DFT results

1. Sc2PBi (P63/mmc), at 2 GPa: HISS volume 22.0 Å³/atom
2. La2AuGe (No. 225): DFT (LDA) volume 25.0 Å³/atom
3. Ba2CdWO6 (No. 87), at 6 GPa: SevenNet-l3i5 (machine-learned potential) volume 14.6 Å³/atom
4. B2 RuSi, -2.4% uniaxial strain along [111]: DFT (r2SCAN) volume 12.3 Å³/atom
5. Sn2ZnO3 (No. 12): DFT-PBEsol volume 16.3 Å³/atom
6. Zr4NiCu (No. 97): DFT-PBEsol volume 18.0 Å³/atom
7. CsRbO (No. 216): DFT (r2SCAN) volume 28.4 Å³/atom
8. tetragonal KNbO3, -3% uniaxial strain along [001]: optB88-vdW (remark: doubtful) volume 12.8 Å³/atom; vs measured: unstrained KNbO3 (P4mm): volume 12.98 Å³/atom (diffraction)
9. Zn2STe (No. 156), -1.2% biaxial strain in the (11-20) plane: HISS volume 23.5 Å³/atom
10. CaScAu2Pb2 (No. 164): DFT (LDA) (remark: doubtful: it relaxed to a cell whose proportions differ from the given one's by over 8%) volume 22.5 Å³/atom
11. Y4SbS3 (No. 139): DFT (r2SCAN) volume 23.5 Å³/atom
12. Ag2TeI4 (No. 87), +1.6% biaxial strain in the (100) plane: GFN1-xTB (tight binding) volume 36.2 Å³/atom
13. Y3Au2In (No. 123): DFT (r2SCAN) volume 24.2 Å³/atom
14. Lu3ScIn4 (No. 139): r2SCAN+SOC volume 23.9 Å³/atom
15. Rb3YI6 (No. 148): r2SCAN+rVV10 volume 49.0 Å³/atom
16. Sc3As2S (P-3m1): DFT-PBEsol volume 18.9 Å³/atom
17. CsRb4I2Cl3 (No. 71): HSE12s volume 43.8 Å³/atom
18. NaLiAu2F8 (No. 12), +1.2% biaxial strain in the (001) plane: hybrid DFT (HSE06) volume 15.0 Å³/atom
19. HgCd3O4 (No. 47): BEEF-vdW volume 14.3 Å³/atom
20. Pb6S5Te (No. 12): DFT (r2SCAN) volume 28.0 Å³/atom
21. In4GaNSb4 (No. 160): DFT-PBEsol volume 29.3 Å³/atom
22. Mo2Ru3Ir2Rh (No. 38): optPBE-vdW volume 14.5 Å³/atom
23. zinc-blende HgSe (No. 216), +1% biaxial strain in the (110) plane: DFT (r2SCAN) volume 29.8 Å³/atom; vs measured: unstrained HgSe (F-43m): volume 28.15 Å³/atom (diffraction)
24. Pb6SSe5 (No. 12), +1% biaxial strain in the (100) plane: PET-OMat-S (machine-learned potential) volume 29.8 Å³/atom
25. Zr3VCN (No. 44): DFT (r2SCAN) volume 15.4 Å³/atom
26. Ni2PdSn (No. 123): DFT (LDA) volume 13.2 Å³/atom
27. Na2BiH (No. 107): DFT (LDA) volume 25.3 Å³/atom
28. Ti2RuAl3 (P3m1): hybrid DFT (HSE06) volume 15.9 Å³/atom
29. Fe7CoN2 (No. 139): DFT (r2SCAN) (remark: doubtful: two programs disagree under PBEsol) volume 10.8 Å³/atom
30. D03 Fe3Ga: DFT-PBEsol volume 11.4 Å³/atom; vs measured: Fe3Ga (Pm-3m): volume 12.45 Å³/atom (diffraction)
31. In7N3Sb4 (R3), at 6 GPa: r2SCAN-L volume 23.0 Å³/atom
32. Si2CGe (No. 122): DFT-PBEsol volume 14.8 Å³/atom